Sc6OsTe2 (P-62m): theory against experiment

Lattice constant c
- calculated, r²SCAN: 3.883 Å
- expt.: 3.864 Å (diffraction)
- expt.: 3.915 Å (polycrystal, 295 K, powder X-ray diffraction)

Lattice constant a
- calculated, r²SCAN: 7.712 Å
- expt.: 7.66 Å (polycrystal, 295 K, powder X-ray diffraction)
- expt.: 7.627 Å (diffraction)

Band gap
- calculated, r2SCAN+rVV10: 0.00 eV
- calculated, r²SCAN: 0.00 eV
- expt.: 0 eV (a metal, no gap)